First-principles data

When Ni₃B (Pnma, No. 62) is calculated with r²SCAN, the cell volume per atom is 9.2 Å³ per atom. Experiment gives Ni3B (Pnma) a volume of 9.48 Å³/atom (293 K, diffraction).
When AgNiPCl (R3m, No. 160) is calculated with GGA-PBEsol, the cell volume per atom is 16.3 Å³ per atom.
When Sc4InN5 (C2/m) (-1% uniaxial strain along [100]) is calculated with PET-OMat-S (machine-learned potential), the cell volume per atom is 11.8 Å³ per atom.
When In₂Ga₃AlN₆ (P3m1, No. 156) (+1.6% (11-20) biaxial strain) is calculated with GFN1-xTB (tight binding), the cell volume per atom is 14.5 Å³ per atom.
We ran GGA-PBEsol on MoTi₃Nb₂N₆ (P4/mmm, No. 123) and found that its cell volume per atom is 9.8 Å³ per atom.
We ran SevenNet-l3i5 (machine-learned potential) on Hf₂ZrGeO₈ (Pm, No. 6) and found that its cell volume per atom is 11.7 Å³ per atom.
When Er2Mn17B3 (R-3m) is calculated with GGA-PBE, the cell volume per atom is 12.1 Å³ per atom.
We ran PET-OMAD-S (machine-learned potential) on Li₂Ag₃In₃ (Cm, No. 8) (+3% (001) biaxial strain) and found that its cell volume per atom is 18.7 Å³ per atom.
We ran PBE+D3 on CaMgF4 (Cmcm) and found that its cell volume per atom is 13.5 Å³ per atom.
When Pb₂HfTiO₆ (Fm-3m, No. 225) (-0.75% (001) biaxial strain) is calculated with PET-MAD-S 1.6+D3(BJ) (machine-learned potential), the cell volume per atom is 12.8 Å³ per atom.
We ran LDA on Cs₄TiSnCl₁₂ (P4/mmm, No. 123) and found that its cell volume per atom is 27.3 Å³ per atom.
When CsRbMgSe₂ (P-4m2, No. 115) is calculated with LDA, the cell volume per atom is 32.9 Å³ per atom.
When HfZr₂NbN₄ (R3m, No. 160) (-0.75% [0001] uniaxial strain) is calculated with GGA-PBEsol, the cell volume per atom is 11.3 Å³ per atom.
When cinnabar (HgS) (P3221) is calculated with PET-MAD-S 1.6+D3(BJ) (machine-learned potential), the cell volume per atom is 23.9 Å³ per atom. In the lab, it shows a volume of 23.55 Å³/atom (diffraction).
When PbZn₂PBi (P4mm, No. 99) is calculated with GGA-PBE, the cell volume per atom is 26.6 Å³ per atom.
When RuCoPtAg (Pmmm, No. 47) (under 1.5 GPa) is calculated with GGA-PBEsol, the cell volume per atom is 13.9 Å³ per atom.
When MgNiO₂ (C2/m, No. 12) (+1.5% (001) biaxial strain) is calculated with PET-OMat-S (machine-learned potential), the cell volume per atom is 9.7 Å³ per atom.
When SnPbSSe (Pm) is calculated with LDA, the cell volume per atom is 25.1 Å³ per atom.
We ran PET-MAD-S 1.6 (machine-learned potential) on In₆GaAs₇ (R3m, No. 160) (-0.5% (0001) biaxial strain) and found that its cell volume per atom is 27.4 Å³ per atom.
When ZrMoN2 (P-3m1) is calculated with r2SCAN+rVV10, the cell volume per atom is 11.0 Å³ per atom.
We ran r²SCAN on NbTi₃O₈ (Pmm2, No. 25) and found that its cell volume per atom is 17.5 Å³ per atom.
When MgCdSe2 (P63mc) is calculated with PET-MAD-S 1.6 (machine-learned potential), the cell volume per atom is 27.5 Å³ per atom.
When Cs₂TaNbO₆ (P4/mmm, No. 123) is calculated with GGA-PBE, the cell volume per atom is 14.2 Å³ per atom.
When Cd₃Hg₂S₃Se₂ (R3m, No. 160) (-1% (0001) biaxial strain) is calculated with GGA-PBE, the cell volume per atom is 27.5 Å³ per atom.
When TiTaAl6 (C2/m) is calculated with GGA-PBE, the cell volume per atom is 15.9 Å³ per atom.
When WSe₃ (P-42₁m, No. 113) is calculated with SCAN, the cell volume per atom is 38.2 Å³ per atom.
We ran LAK on CdSnMoO6 (P312) and found that its cell volume per atom is 13.1 Å³ per atom.
We ran GGA-PBEsol on TaNbN₂ (P-6m2, No. 187) (+1.5% [11-20] uniaxial strain) and found that its cell volume per atom is 10.7 Å³ per atom.
When Ag₃Cl₂Br (P-6m2, No. 187) is calculated with MACE-MPA-0 (machine-learned potential), the cell volume per atom is 23.3 Å³ per atom.
When AuBiBr4 (Cmmm) is calculated with PET-MAD-S 1.6+D3(BJ) (machine-learned potential), the cell volume per atom is 33.1 Å³ per atom.
When CdHgSTe (P3m1) (+1% biaxial strain in the (0001) plane) is calculated with PET-OMat-S (machine-learned potential), the cell volume per atom is 31.9 Å³ per atom.
We ran LDA on IrPdSi₂ (Pmn2₁, No. 31) and found that its cell volume per atom is 14.0 Å³ per atom.